First-principles data

Crystal  Space group  System  Functional  Remark  Result  experiment
MoV2TiO10  No. 99  -  GGA-PBE  -  a-axis length 6.683 Å  -
MgHg3Zn2S6  P3m1  neutral Zn-on-Hg antisite (site 3 of 3), 36-atom cell  GGA-PBE  -  average nearest-neighbor outward relaxation at the defect site -0.186 Å; maximum host-atom displacement 0.193 Å  -
(010)-oriented Ta3Hf2C5 surface  No. 71  6.8 Å film  PET-MAD-S 1.6 (machine-learned potential)  -  surface energy 1.7 J m⁻²  -
Ba2RuSnO6  Fm-3m  -  GGA-PBE  doubtful  D(E) averaged from about 0.4 eV below to about 0.4 eV above EF 0.376 states/eV per atom; spin polarization near EF -68.97 %  -
Hg3Ca3As2P  No. 143  germanium on the arsenic site (next to 6 Ca and 3 Hg), 1 in 6  MACE-MPA-0 (machine-learned potential)  -  substitution energy E_sub 0.4 eV  -
PtS2  P-3m1  sheet, 4 layers  HSE  -  theoretical energy gap 0.9 eV  PtS2 (P-3m1): optical gap = 1.6 eV (nanostructure, 1 layer)
(001)-oriented ordered Sn0.5Ge0.5O2 surface  No. 113  18.3 Å film  MACE-MPA-0 (machine-learned potential)  -  surface energy 2.1 J m⁻²  -
Sb4SSeTe4  -  sheet  LDA  doubtful  E_vac − E_CBM 4.9 eV  -